DFT results

r2SCANh run on Al2BP3O12 in P6_3/m finished: volume = 11 Å3/atom
r2SCAN run on Ag3NaO4 in P2/m finished: volume = 13 Å3/atom
r2SCAN run on Ti3Se4 in C2/m finished: volume = 20 Å3/atom
optB86b-vdW run on (XeF2)(N2O4) in P-1 finished: volume = 16 Å3/atom
r2SCAN run on Sn4Ga2Mn6Tm in P6/mmm finished: volume = 18 Å3/atom
r2SCAN run on face-centered cubic cobalt finished: volume = 11 Å3/atom; vs measured: volume 11.17 Å³/atom (diffraction)
r2SCAN run on La5Si3 in I4/mcm finished: volume = 28 Å3/atom; vs measured: volume 28.05 Å³/atom (diffraction)
r2SCAN run on ZnSO3 in Pnma finished: volume = 11 Å3/atom
r2SCAN run on ZnSm5 in C2/m finished: volume = 31 Å3/atom
r2SCAN run on ZnNiCa in P-62m finished: volume = 18 Å3/atom
r2SCAN+rVV10 run on La5RhIn2 in I4/mcm finished: volume = 31 Å3/atom
r2SCAN run on LaPt5 in P6/mmm finished: volume = 19 Å3/atom; vs measured: volume 18.42 Å³/atom (diffraction)
r2SCAN+rVV10 run on NaGeSbTe3 in P3m1 finished: volume = 30 Å3/atom
r2SCAN run on MgCoZn in P-4m2 finished: volume = 15 Å3/atom
r2SCAN run on YCu2 in I4/mmm finished: volume = 17 Å3/atom; vs measured: YCu2 (Imma): volume 18.07 Å³/atom (diffraction)
r2SCAN run on ScTi3N4 in I4/mmm finished: volume = 10 Å3/atom
r2SCAN run on Al3Fe8 in R-3m finished: volume = 12 Å3/atom
r2SCAN run on NiZr2Sc in Cmcm finished: volume = 20 Å3/atom
r2SCAN run on WHfLi2O6 in R3 finished: volume = 11 Å3/atom
revTPSS run on ZrNbNi6 in P-6m2 finished: volume = 12 Å3/atom
r2SCAN+rVV10 run on Sb4Te2Se in R-3m finished: volume = 31 Å3/atom
r2SCAN run on Zn2AgBO4 in I-42m finished: volume = 10 Å3/atom
r2SCAN run on Zn2Ba2Sb2O in P6_3/mmc finished: volume = 27 Å3/atom
r2SCAN+U run on Ni2GdO4 in Fd-3m finished: volume = 12 Å3/atom